Calculated properties

Pt substituting for Mg (Pt_Mg) in chalcopyrite As₂GeMg (1 in 8) was studied in r²SCAN+rVV10+SOC (remark: doubtful: it includes the strain energy of another functional's geometry), where its substitution energy equals 1.72 eV.
Within LDA, a (100)-oriented orthorhombic Ag₂AsSe₃ surface (Imm2, No. 44) (9.1 Å film) is found to have an ionization energy of 5.50 eV.
Co4PdSe8 (I-4m2) was studied in PBEsol, where its density of states within about 0.4 eV of the Fermi level equals 0.553 states/eV per atom.
Within r2SCAN, tetragonal Au₈CaNb₂₃ (I4̄m2, No. 119) is found to have a lattice constant a of 10.47 Å and a lattice constant c of 10.49 Å.
Within PBEsol, the (010) surface of InGaSe3 (Cc) (6.0 Å film) is found to have an electron affinity of 4.40 eV.
Within SOGGA, a neutral Sb-on-In antisite (site 1 of 4) in In4AsSb3 (Pm) (32-atom cell, from the pure elements) (remark: doubtful: it includes the strain energy of another functional's geometry) is found to have a formation energy of 1.15 eV.
hexagonal Ca₂Ir₃V (P6₃/mmc, No. 194) was studied in PBEsol (remark: without LO-TO splitting), where its highest zone-center phonon frequency equals 281 cm-1.
Li6VSbO8 (P2) was studied in r2SCAN (remark: doubtful), where its mean electron effective mass equals 2.92 m_e.
Within r2SCAN, a neutral missing Ca atom (v_Ca) (8-fold site) in tetragonal Ag₂Ca₃Mg (P4/mmm, No. 123) (24-atom cell, from the pure elements) is found to have a formation energy of 1.41 eV.
a (101̄1)-oriented trigonal O₆Ru₂Sr surface (P3̄1m, No. 162) (10.2 Å film) was studied in HSEsol (remark: doubtful: it includes the strain energy of another functional's geometry), where its surface energy equals 0.32 J/m2.
Within r2SCAN, a (100)-oriented orthorhombic BaN₃V surface (Cmcm, No. 63) (4.2 Å film) (remark: doubtful: it includes the strain energy of another functional's geometry) is found to have a surface energy of 1.34 J/m2.
The (100) surface of KTlS (P21/m) (22.2 Å film) was studied in r²SCAN+SOC, where its computed band gap equals 1.75 eV.
rhombohedral Co₂Ni₅Pd (R3m, No. 160) was studied in PBEsol (remark: without LO-TO splitting), where its highest zone-center phonon frequency equals 305 cm-1.
Within rev-vdW-DF2, monoclinic Cl₄Hf (P2/c, No. 13) is found to have a volume of 26.7 Å³/atom. Experiment gives Cl4Hf (P2/c) a volume of 27.35 Å³/atom (diffraction).
Within TM, Si6C5Ge (P-4m2) is found to have a density of states within about 0.4 eV of the Fermi level of 0.131 states/eV per atom.
Within PBEsol, Ca substituting for Tl (Ca_Tl) in monoclinic Cl₈Hg₂PdTl₂ (C2/m, No. 12) (1 in 4) is found to have a lattice constant a of 10.96 Å, a lattice constant b of 6.663 Å, a lattice constant c of 9.805 Å, a mean distance from the doped site to its 10 nearest neighbours of 3.195 Å and a change in volume per atom of -0.117 %.
a (101̄0)-oriented hexagonal CrGe surface (P6/mmm, No. 191) (18.6 Å film) was studied in r2SCAN, where its density of states within about 0.2 eV of the Fermi level equals 0.732 states/eV per atom.
a (100)-oriented monoclinic Al₅CoCu₄ surface (C2/m, No. 12) (15.0 Å film) was studied in r2SCAN, where its mean distance to the nearest neighbour equals 2.408 Å, its distance between the film's outermost nuclei equals 14.53 Å and its shortest distance between two atoms equals 2.298 Å.
a (001)-oriented orthorhombic NbRu₆Ti₅ surface (Immm, No. 71) (19.5 Å film) was studied in PBEsol, where its surface energy equals 2.74 J/m2.
Within r²SCAN+SOC, Hf5Co2Au (I4/mcm) is found to have a density of states within about 0.4 eV of the Fermi level of 0.858 states/eV per atom.
Within SCAN, NaBeP (P-6m2) (remark: doubtful) is found to have a hole mass (harmonic mean over directions) of 0.611 m_e.
A neutral Sc-on-Ni antisite (4-fold site) in ScNi6P4 (P-6m2) (33-atom cell, from the pure elements) was studied in MACE-MPA-0 (machine-learned potential), where its formation energy equals 0.85 eV.
The (010) surface of TaSiC2 (Cm) (8.1 Å film) was studied in r²SCAN+SOC, where its density of states within about 0.2 eV of the Fermi level equals 0.368 states/eV per atom.
Within vdW-DF-C09, the (0001) surface of Fe3Si (P63/mmc) (8.1 Å film) is found to have a work function of 4.95 eV.